Computed values

| Crystal | Space group | System | Theory | Remark | Result | experiment |
|---|---|---|---|---|---|---|
| Ba2CoCuN | #123 | - | hybrid DFT (HSE06) | - | near-Fermi-level density of states (DOS, window half-width ≈ 0.2 eV) 0.411 states/eV per atom; Voigt–Reuss–Hill shear modulus 30.02 GPa; modulus of elasticity (Hill average) 77.14 GPa; second-order elastic constant C11 103.3 GPa; second-order elastic constant C12 24.32 GPa; second-order elastic constant C13 18.01 GPa | - |
| W3Se4 | #176 | - | hybrid DFT (HSE06) | - | theoretical bandgap energy 0.00 eV | - |
| HfSnSe4 | #2 | - | SG4 | - | theoretical bandgap energy 0.00 eV | - |
| HfNbO4 | #12 | with the lattice vectors of HfVO4 | DFT (r2SCAN) | - | mean nearest-neighbor separation 1.939 Å; average Nb-site bond length (first coordination sphere) 1.900 Å | - |
| P | #221 | - | rVV10 | - | theoretical bandgap energy 0.00 eV | P (black phosphorus): band gap = 0.3 eV (layered) |
| HfPt6Ge6 | #191 | with the lattice vectors of HfCo6Ge6 | hybrid DFT (HSE06) | - | theoretical bandgap energy 0.00 eV | - |
| Nb6WFe | #38 | - | PET-OMat-S (machine-learned potential) | without LO-TO splitting | top zone-centre optical mode 244 cm⁻¹ | - |
| C8H7SbTe2 | #4 | - | r2SCAN+D3(BJ) | - | shortest Sb–X distance (X in the first shell) 1.775 Å; first-shell Sb bond distance (max.) 1.775 Å | - |
| Au2SiSTe2 | #42 | with the lattice vectors of In2SiSTe2 | DFT (PBEsol) | doubtful | near-Fermi-level density of states (DOS, window half-width ≈ 0.2 eV) 0.462 states/eV per atom | - |
| VCo3 | Pm-3m | +3% biaxial strain in the (111) plane | DFT (LDA) | - | volume per atom 10.6 A^3/atom | unstrained VCo3 (P6/mmm): volume = 11.21 Å³/atom (diffraction) |
| Tl2LiTiCl6 | #164 | - | TASK | - | maximum site-projected spin moment 0.931 μ_B | - |
| Rb2Ag2HfSe4 | #21 | with the lattice vectors of Rb2Ag2HfS4 | hybrid DFT (HSE06) | - | theoretical E_g (direct) 3.056 eV | - |
| CaBe2Ge2-type UCo2P2 | - | - | DFT (LDA) | - | volume per atom 13.1 A^3/atom | - |
| HgAsSb | #129 | - | DFT (r2SCAN) | - | theoretical bandgap energy 0.00 eV | - |
| ScP | #194 | starting prototype: wurtzite | PET-OMAD-S (machine-learned potential) | - | volume per atom 22.4 A^3/atom | ScP (Fm-3m): volume = 18.74 Å³/atom (diffraction) |
| Heusler MnCo2Si | Fm-3m | +1% biaxial strain in the (111) plane | DFT (PBEsol) | - | unit cell dimension a 5.586 Å; crystal density 7.655 g cm⁻³; mean nearest-neighbor separation 2.391 Å; shortest Mn–X distance (X in the first shell) 2.398 Å; first-shell Mn bond distance (max.) 2.426 Å; out-of-plane strain normal to (111) -0.573 % | unstrained MnCo2Si (Fm-3m): a = 5.654 Å (bulk) |
| CsClF | #139 | - | DFT (r2SCAN) | - | electron band mass 2.48 m_e | - |
| Pb4SnSe2Te3 | #44 | +3% equibiaxial strain in (010) | hybrid DFT (HSE06) | - | theoretical bandgap energy 0.93 eV | - |
| Pb4SnS3Se2 | #139 | [110] axis strained uniaxially by +1% | DFT (r2SCAN) | - | total energy per atom referenced to zero strain 1.035 meV/atom; uniaxial tensile stress (negative in compression) 1.233 GPa | - |
| Sc2Rh4ZnIn | R-3m | - | PET-OMat-S (machine-learned potential) | - | minimum optical phonon frequency ω_min at the Γ point (imaginary modes negative) 99.31 cm⁻¹ | - |
| As2S2Se | #160 | -0.5% equibiaxial strain in (0001) | r2SCAN+D3(BJ) | - | volume per atom 20.9 A^3/atom | - |
| Al7As3Sb4 | #146 | with the lattice vectors of Ga7As3Sb4 | DFT (r2SCAN) | - | electron band mass 0.33 m_e | - |
| hexagonal InGaO3 | P63/mmc | +2.25% shear strain between [1-100] and [0001] | SevenNet-l3i5 (machine-learned potential) | - | total energy per atom referenced to zero strain 1.645 meV/atom; shear stress 1.954 GPa | - |
| TiPt2Se5Te | Cm | - | r2SCAN+rVV10 | doubtful: the gap is so narrow that the bands may be inverted | electron band mass 1.45 m_e | - |
| CuSiO3 | Pmma | -1.6% biaxial strain in the (001) plane | PBEsol+DMFT | not the ground state | maximum dynamically screened moment of a d shell in the paramagnetic state 0.854 μ_B; largest unscreened (instantaneous) d-shell local moment 0.935 μ_B | - |
| NdZnIn3 | #107 | - | PBEsol+U | - | magnetic moment per atom 0.64 Bohr magnetons per atom | - |
| Zn4SSe2Te | Pmm2 | - | hybrid DFT (HSE06) | - | theoretical E_g (direct) 1.754 eV | - |
| Li2TlGaSe4 | #121 | - | DFT (PBEsol) | - | volume per atom 24.8 A^3/atom | - |
| TiBi4 | #72 | - | DFT (r2SCAN) | - | near-Fermi-level density of states (DOS, window half-width ≈ 0.4 eV) 0.605 states/eV per atom | - |
| C6H3Cl3 | #15 | - | rVV10 | - | volume per atom 14.1 A^3/atom | - |
| C5H10CdN4O4S2 | P212121 | at 6 GPa | r2SCAN+D3(BJ) | - | unit cell dimension a 7.918 Å; unit-cell edge length b 8.810 Å; unit-cell edge length c 13.56 Å; crystal density 2.575 g cm⁻³; mean nearest-neighbor separation 1.204 Å; shortest C–X distance (X in the first shell) 1.082 Å | - |
| Mg2La3YO8 | #38 | - | DFT (r2SCAN) | - | theoretical E_g (direct) 3.152 eV | - |